Calculations on orthorhombic CsNb2O5 (space group Pnma, orthorhombic) with DFT (r2SCAN) yield a B_0 of 67 GPa.
With DFT (r2SCAN), we obtain for tetragonal Fe3NiAl4 (space group P4/mmm, tetragonal) a B_0 of 132 GPa.
With DFT (r2SCAN), we obtain for orthorhombic Co5Si (space group Pmmn, orthorhombic) a B_0 of 192 GPa.
With r2SCAN+rVV10, we obtain for trigonal Zn4Re2Te3O20 (space group P-3, trigonal) a B_0 of 71 GPa.
Calculations on trigonal In7As5Te3 (space group P3m1, trigonal) with r2SCAN+rVV10 yield a B_0 of 45 GPa.
Calculations on triclinic Ni7Al2O10 (space group P-1, triclinic) with r2SCAN+U yield a B_0 of 194 GPa.
With r2SCAN+rVV10, we obtain for trigonal BeZnAsI (space group P3m1, trigonal) a B_0 of 34 GPa.
With DFT (r2SCAN), we obtain for Sr2CoTaO6 (space group P63/mmc) a B_0 of 171 GPa.
With DFT (r2SCAN), we obtain for Ca3P2 (space group R-3c) a B_0 of 45 GPa.
With DFT (r2SCAN), we obtain for triclinic Sc2Zr5GeSe14 (space group P1, triclinic) a B_0 of 39 GPa.
With DFT (r2SCAN), we obtain for hexagonal Sc6AgPb (space group P-6m2, hexagonal) a B_0 of 68 GPa.
With r2SCAN+rVV10, we obtain for monoclinic ScZr3C3 (space group Cm, monoclinic) a B_0 of 163 GPa.
With DFT (r2SCAN), we obtain for tetragonal KBa3Sn2TaO10 (space group P4/mmm, tetragonal) a B_0 of 125 GPa.
With DFT (r2SCAN), we obtain for Ca2La4CoGe5 (space group P21/m) a B_0 of 55 GPa.
Calculations on CdMn3Te4 (space group P-43m) with r2SCAN+rVV10 yield a B_0 of 42 GPa.
With DFT (r2SCAN), we obtain for orthorhombic copper(I) perrhenate (space group Cmcm, orthorhombic) a B_0 of 32 GPa. As measured, CuReO4 (I41cd) has a bulk modulus of 26 GPa (295 K, synchrotron X-ray diffraction in a diamond anvil cell with helium).